Computed values

SiO2 (space group I4/mmm), -3% uniaxial strain along [100], other dimensions held by SCAN -> theoretical energy gap 6.0 eV; vs lab value: unstrained SiO2 (phase not stated): band gap 9.0 eV (300 K)
Si2SeCTe5 (space group P3m1), at 2 GPa by HSE06 -> theoretical energy gap 0.0 eV
ZrHfSi₂O₈ (space group Cm) by HSEsol -> theoretical energy gap 5.8 eV
niobium hydride NbH (space group I4/mmm), -0.75% (001) biaxial strain by PBEsol -> theoretical energy gap 0.0 eV
cubic perovskite PbCsBr₃, [001]–[110] shear strain: +5.4% by HSE06@PBE -> theoretical energy gap 1.9 eV
ordered Al₀.₂₅Ga₀.₇₅P (space group P4̄3m), (001)-plane biaxial strain: +2.4%, cell clamped out of plane by HSE06@PBE -> theoretical energy gap 2.1 eV
lead zinc sulfide PbZn₅S₆ (space group P3m1) by LDA (VWN) -> theoretical energy gap 0.5 eV
alpha-NaAlO2 (space group R-3m), +2.4% biaxial strain in the (0001) plane by GW (G₀W₀@PBEsol) -> theoretical energy gap 6.8 eV
ordered WSe₁.₅S₀.₅, ultrathin sheet by GFN1-xTB (tight binding) -> theoretical energy gap 2.1 eV
Ti-Cu compound TiCu (space group Pmma) by PBE -> theoretical energy gap 0.0 eV
Sc2AlN3 (space group P-3m1), +2.4% uniaxial strain along [0001] by PBE -> theoretical energy gap 0.5 eV
Ga₃As₂Sb (space group Pm), fixed Al₃As₂Sb cell by r2SCAN -> theoretical energy gap 0.2 eV
lanthanum tantalum oxide LaTaO₄ (space group P4̄m2), fixed YTaO₄ cell by HSE06@PBE -> theoretical energy gap 3.3 eV
In8P7As (space group Cm), -1% biaxial strain in the (010) plane by PBE -> theoretical energy gap 0.3 eV
SnSi₃C₂Ge₂ (space group Pmm2), +1.6% (001) biaxial strain by GFN1-xTB (tight binding) -> theoretical energy gap 0.0 eV
Ta-Al compound Ta₃Al₅ (space group P4/mmm) by PBE -> theoretical energy gap 0.0 eV
sodium lanthanum zirconium oxide NaLaZr₂O₆ (space group Pmma), Pmma site ordering, fraction of unlike pairs = 33% by PBE -> theoretical energy gap 3.6 eV
ordered Mg₀.₅Zn₀.₅O (space group R3̄m), R3̄m site ordering, fraction of unlike pairs = 38% by revTPSS -> theoretical energy gap 2.1 eV; vs lab value: Mg0.5Zn0.5O (alloy): band gap 4.5 eV (film)
wurtzite GaN by HSE06 -> theoretical energy gap 3.0 eV; vs lab value: band gap 3.4 eV (2H)
ordered WSe₀.₂₅Te₁.₇₅ (space group P3m1), -1% [11̄00] uniaxial strain by rev-vdW-DF2 -> theoretical energy gap 0.6 eV
CrSBr (space group Pmmn), FM spin arrangement by rev-vdW-DF2 -> theoretical energy gap 0.3 eV; vs lab value: CrSBr (FeOCl-type layered, Pmmn): band gap 1.54 eV (scanning tunnelling spectroscopy)
InGaSeTe (space group R3m), +0.5% biaxial strain in the (0001) plane by B3LYP (remark: doubtful: the step to a band edge, which was taken from another method's bands, may not hold here) -> theoretical energy gap 0.4 eV
cubic SbK₃ by HSE03 -> theoretical energy gap 1.2 eV; vs lab value: band gap 1.4 eV (cubic, p-type)
tantalum niobium oxide TaNbO₅ (space group Pmm2), -3% [001] uniaxial strain, lateral dimensions fixed by HSE06@PBE -> theoretical energy gap 3.7 eV